Compound	Space group	Case	Functional	Calculated band gap [eV]	measured
BiSb3S6	Pm	-	HSE06+D3(BJ)	0.98	-
ordered Cd0.8Hg0.2Te	R3m	+4.5% shear strain between [11-20] and [0001]	HSE06	0.92	unstrained Cd0.8Hg0.2Te (alloy, F-43m): band gap = 1.05 eV (300 K, optical transmission)
CaPtWO6	P312	-	mBJ	2.93	-
tantalum disulfide (TaS2)	R-3m	+4.5% shear strain between [11-20] and [1-100]	rev-vdW-DF2	0.00	-
ordered Ga0.5Al0.5Sb	P2/m	-	HISS	0.61	-
W2B	I4/mcm	+3% uniaxial strain along [100]	r²SCAN	0.00	unstrained W2B (I4/mcm): band gap = 0 eV (a metal, no gap)
SrCO3	R3m	-2.25% biaxial strain in the (11-20) plane, other dimensions held	HSE06	6.35	-
HfSc3Ta4Ga4	I4mm	-1.5% uniaxial strain along [100]	r²SCAN	0.00	-